La₈Ru₃Pt₂ (P1̄), neutral vacancy on the Ru sublattice (7-fold site), 26-atom simulation cell by r²SCAN -> average nearest-neighbor outward relaxation at the defect site 0.015 Å, maximum host-atom displacement 0.296 Å
Hf₂Zr₂S₃Se₅ (P1), neutral vacancy on the S sublattice (site 3 of 3), 24-atom simulation cell, with respect to the elemental phases by LDA (remark: doubtful: it includes the strain energy of another functional's geometry) -> formation energy 4.44 eV
TaCu2 (P6/mmm), (11-20) surface, 4.2 Å film by rev-vdW-DF2 -> near-Fermi-level density of states (DOS, window half-width ≈ 0.2 eV) 1.134 states/eV per atom
L12 Mn₃Ge (Pm3̄m) by BEEF-vdW -> near-Fermi-level density of states (DOS, window half-width ≈ 0.4 eV) 1.106 states/eV per atom, DOS spin polarization near EF -26.26 %, maximum atom-resolved spin moment 2.394 μB; vs experiment: ordered moment 0.87 μB (powder, for Mn, saturation magnetisation per Mn)
BaMg2Ge2 (I4/mmm), (100) surface, 9.2 Å film by GGA-PBEsol -> surface energy γ 0.89 J/m^2
TiCuAl4 (I4/mmm) by MACE-MPA-0 (machine-learned potential) -> second-order elastic constant C44 63.88 GPa, polycrystalline Poisson's ratio ν (Hill average) 0.292
ScAl2Te4 (Imma) by r²SCAN -> volume 29.4 A^3/atom
BaCuAsS4 (I-4), neutral As-on-Cu antisite, 28-atom cell by HSE06 -> calculated largest spacing between adjacent energy levels near the Fermi level 1.843 eV, calculated electronic gap between occupied and empty levels 0.000 eV